DFT results

Compound, Space group, Case, Method, Remark, Result, expt.
InGa2BSb4, R3m, at a pressure of 2 GPa, mBEEF, -, DOS near EF (about ±0.2 eV) 0.061 states/eV per atom, -
Ca2VO4, I4/mmm, fixed Sr2VO4 cell, HSE06, -, net magnetic moment μ 0.14 Bohr magnetons per atom, -
CdZn3O4, R-3m, +1% biaxial strain in the (0001) plane, PBEsol, -, volume 10.6 Å3/atom, -
Ga4N2PAs, P3m1, "P3m1 chemical order, 30% hetero-pairs", PBEsol, -, DOS near EF (about ±0.4 eV) 0.089 states/eV per atom; energy relative to the P3m1 ordering with 40% unlike pairs -8.712 meV/atom, -
Sc6TeO12, R-3, -, HSE06+BSE, -, binding energy of the lowest zero-momentum exciton 0.922 eV; index of refraction at 589 nm (excitons included) 2.086, -
InGeO3, P-31m, -, LAK, -, electron effective mass 0.26 m_0, -
MgSc2GeN4, I-42m, -1.5% [100] uniaxial strain, r2SCAN, -, "energy relative to the unstrained structure 0.840 meV/atom; uniaxial stress (+ tensile, − compressive) -1.238 GPa", -
Fe3IrSi4, R3, -, HSE06, -, calculated energy band gap 0.00 eV, -
Mg3Sn2Se2Te3, C2/m, -, PBEsol, -, VRH shear modulus G 27.30 GPa; polycrystalline Young's modulus (Hill) 69.38 GPa; Hill-averaged Poisson ratio 0.271; aggregate compressional wave velocity VP 3.995 km/s; polycrystalline shear wave velocity 2.240 km/s, -
FeCoNi, Amm2, -, PBEsol, -, net magnetic moment μ 1.58 Bohr magnetons per atom, "Fe0.3333Co0.3333Ni0.3333 (alloy, Fm-3m): saturation moment per atom 1.7 μB (5 K, SQUID magnetometry)"
MnRu4Pb3, I4/mmm, "(001) biaxial strain, ε = -0.8%", HISS, -, calculated energy band gap 0.00 eV, -
Pt2NiAl3, P-4m2, at a pressure of 4 GPa, WC, -, calculated energy band gap 0.00 eV, -
Ni8PdAu3, P-6m2, -, optPBE-vdW, -, formation energy from the elements 0.19 eV per atom, -
Zn6S3Se2Te, R3m, under +4.5% shear between [0001] and [1-100], MS0, -, calculated energy band gap 0.61 eV, -
CH3N3O2Se, P-1, -, LDA, doubtful: it includes the strain energy of another functional's geometry, formation energy from the elements -0.10 eV per atom, -
SrAu3Ga, P4/nmm, -, SevenNet-0 (machine-learned potential), -, VRH shear modulus G 11.60 GPa; polycrystalline Young's modulus (Hill) 32.59 GPa; elastic stiffness coefficient c11 59.00 GPa; elastic stiffness coefficient c12 50.04 GPa; elastic stiffness coefficient c13 68.13 GPa; elastic stiffness coefficient c33 107.1 GPa, -